DFT results

compound; space group; case; method; remark; result; expt.
B2 TiZn; Pm-3m; (110) surface, 4.4 Å film; DFT (PBEsol); -; γ_surf 1.95 J/m²; -
InGaP2; Pmn2_1, no. 31; -; HSE06@PBE; -; calculated energy band gap 1.72 eV; Ga0.5In0.5P (alloy, F-43m): band gap 1.98 eV
SnHfO4; Cmmm, no. 65; neutral antisite Hf on the Sn sublattice, 24-atom cell; DFT (LDA); -; "calculated maximum bandgap in the neighbourhood of the Fermi energy 2.441 eV; calculated ε(lowest unoccupied) − ε(highest occupied) 2.441 eV"; -
2H-copper gallium oxide; -; Zn dopant on a Ga site, 25% Zn; DFT (PBE); -; "cell spin magnetic moment 1 μB; largest on-site spin moment 0.241 μB"; -
alpha-silicon nitride; P31c, no. 159; C dopant on a N site (site 3 of 4), 1 in 16; HSE06@PBE; -; "calculated maximum bandgap in the neighbourhood of the Fermi energy 3.281 eV; calculated ε(lowest unoccupied) − ε(highest occupied) 2.015 eV; cell spin magnetic moment 1 μB; largest on-site spin moment 0.231 μB"; undoped Si3N4 (P31c): optical gap 5.6 eV (powder, diffuse reflectance edge)
YAlIn2N4; Cmmm; -; DFT (PBE); -; "polycrystalline transverse sound velocity 3.634 km/s; Debye temperature ΘD from the average sound velocity 522.1 K"; -
HfZr2CN2 (10-10) surface; P-3m1, no. 164; 11.2 Å film; DFT (PBE); -; average DOS within approximately ±0.2 eV of the Fermi level 0.316 states/eV per atom; -
CdCl2-type cobalt chloride; R-3m, no. 166; two-dimensional structure, 4 layers; LAK; -; magnetic moment per atom 1.00 μB per atom; -
TaSe2 (tantalum diselenide); P6_3/mmc, no. 194; two-dimensional structure, 4 layers; PBE+D3(BJ); -; E_vac − EF 5.41 eV; TaSe2 (P63/mmc): work function 5.5 eV (film, 4 layers, in-situ ultraviolet photoemission)
wurtzite magnesium oxide (10-10) surface; P6_3mc, no. 186; 8.6 Å film; LAK; doubtful: it includes the strain energy of another functional's geometry; γ_surf 1.52 J/m²; MgO (Fm-3m): mean surface energy 1.04 J/m² (powder, smoke particles, heat of solution)
MgZnSe2 (11-20) surface; P3m1, no. 156; 4.1 Å film; DFT (PBEsol); -; "mean distance to the closest neighbouring atom 2.405 Å; extent of the slab's atomic coordinates along the surface normal 2.574 Å; smallest interatomic separation 2.372 Å"; -
NiPtPdAu; Cm, no. 8; -; MACE-MPA-0 (machine-learned potential); -; bulk modulus B 166 GPa; -
Cd3ZnHgSeTe4; C222; -; SevenNet-0 (machine-learned potential); -; "polycrystalline transverse sound velocity 1.350 km/s; Debye temperature ΘD from the average sound velocity 140.2 K"; -
1T-titanium disulfide; P-3m1, no. 164; N dopant on a S site, under +1.5% of biaxial strain in the (0001) plane, 1 in 18; PET-MAD-S 1.6 (machine-learned potential); doubtful: it includes the strain energy of another functional's geometry; ΔE_sub 1.08 eV; -
GaBSb2 (11-20) surface; P3m1, no. 156; 6.0 Å film; DFT (PBEsol); -; "mean distance to the closest neighbouring atom 2.232 Å; extent of the slab's atomic coordinates along the surface normal 4.629 Å; smallest interatomic separation 1.689 Å"; -
NaAlF4 (sodium tetrafluoroaluminate); Cmcm, no. 63; -; PET-MAD-S 1.6 (machine-learned potential); -; atomic volume 11.8 Å3/atom; volume 11.84 Å³/atom (diffraction)
rock-salt manganese(II) oxide; -; -; DFT (PBE); not the ground state; "average DOS within approximately ±0.2 eV of the Fermi level 0.453 states/eV per atom; average vF 3.448 10⁵ m/s; spin polarization ratio near the Fermi energy 42.72 %; largest on-site spin moment 4.321 μB"; ordered moment 4.55 μB (rhombohedrally distorted rocksalt, antiferromagnetic, for Mn, 7.7 K, neutron powder diffraction)
As2Te3 (arsenic telluride); C2/m, no. 12; two-dimensional structure, 4 layers; PBE+D3(BJ); -; electron affinity χ 4.27 eV; -
Nb2CN; P-6m2, no. 187; -; r²SCAN+D3(BJ)-ATM; -; average DOS within approximately ±0.4 eV of the Fermi level 0.474 states/eV per atom; -
GaAl2As3; -; (100)-oriented slab, about 8 Å thick ({110} on the underlying cubic axes); HSE06@PBE; -; electron affinity χ 3.81 eV; -
δ′-NbN; P63/mmc; (11-20) surface, 4.5 Å film; DFT (PBE); -; E_vac − EF 3.96 eV; NbN (phase not stated): work function 3.92 eV
Zr2Sn2SSe7; Cm, no. 8; -; PBE+D3(BJ); -; "cell parameter a 11.92 Å; cell length b 7.516 Å; c-axis length 8.779 Å; theoretical density 5.597 g/cm3; mean distance to the closest neighbouring atom 2.653 Å; interaxial angle β in the conventional cell 130.7 degrees"; -
Mg2CdHg3S6; Cm, no. 8; -; PBEsol+D3(BJ); -; effective mass of electrons 0.08 m_e; -
GeSiCSn; R3m; (11-20) surface, 5.7 Å film; PET-OMAD-S (machine-learned potential); -; γ_surf 1.23 J/m²; -